{"compound": "orthorhombic AlGaN2", "space_group": "Pmc21, no. 26", "method": "DFT (PBE)", "static k value": 9.7}
{"compound": "orthorhombic Co2NbRu", "space_group": "Pmm2, no. 25", "system": "+1% uniaxial deformation along [100]", "method": "DFT (PBE)", "atomic volume [Å3/atom]": 13.0}
{"compound": "NiAs-type chromium antimonide", "space_group": "P63/mmc, no. 194", "method": "PET-OMat-S (machine-learned potential)", "softest optical mode frequency at q = 0 (negative if unstable) [1/cm]": 130.8}
{"compound": "MnCr2S4", "space_group": "C2/m", "system": "+1.2% uniaxial strain along [010]", "method": "revTPSS", "calculated bandgap energy [eV]": 0.00}
{"compound": "orthorhombic Mn2Ni5Pt", "space_group": "Pmmm, no. 47", "method": "DFT (PBEsol)", "DOS within ~0.2 eV of E_F [states/eV per atom]": 1.100, "DOS spin polarization near E_F [%]": 13.58, "largest atomic spin magnetic moment [μB]": 3.174}
{"compound": "CsNaPb2Br6", "space_group": "P4/mmm", "system": "at 1 GPa", "method": "DFT (PBEsol)", "atomic volume [Å3/atom]": 38.5}
{"compound": "rock-salt barium selenide", "method": "r2SCAN meta-GGA", "K_0 [GPa]": 38, "expt.": "bulk modulus 41.5 GPa"}
{"compound": "δ-niobium mononitride", "method": "r2SCAN meta-GGA", "isotropic Poisson ratio (VRH)": 0.313, "aggregate compressional wave velocity V_P [km s⁻¹]": 7.846, "transverse wave speed c_T in a polycrystalline solid [km s⁻¹]": 4.093, "Debye temperature derived from elastic moduli [K]": 618.1, "expt.": "Poisson's ratio 0.26 (sound velocity), Debye temperature 363 K (calorimetric, heat capacity); NbN (hexagonal epsilon-NbN, P63/mmc): longitudinal speed of sound 8.77 km/s (ceramic, 300 K, ultrasonic interferometry), transverse speed of sound 4.91 km/s (ceramic, 300 K, ultrasonic interferometry)"}
{"compound": "GST124", "system": "two-dimensional (2D) nanosheet", "method": "HSE06 hybrid DFT", "remark": "doubtful: the step to a band edge, which was taken from another method's bands, may not hold here", "IP [eV]": 5.09}
{"compound": "Lu", "space_group": "P63/mmc", "system": "+2% biaxial strain in the (0001) plane", "method": "r2SCAN meta-GGA", "perpendicular strain ε_⊥ along the (0001) normal [%]": -0.814}
{"compound": "CaSO4", "space_group": "F-43m", "method": "RPBE", "remark": "without LO-TO splitting", "maximum zone-center phonon frequency (no LO-TO splitting) [1/cm]": 1056, "expt.": "CaSO4 (Cmcm): highest zone-centre phonon 1160 cm⁻¹ (Raman)"}
{"compound": "Ni", "space_group": "I4/mmm", "method": "r2SCAN meta-GGA", "DOS within ~0.2 eV of E_F [states/eV per atom]": 1.030, "average band velocity magnitude at E_F [10⁵ m/s]": 4.155, "largest atomic spin magnetic moment [μB]": 0.741, "expt.": "Ni (Fm-3m): ordered moment 0.62 μB (for Ni, neutron scattering)"}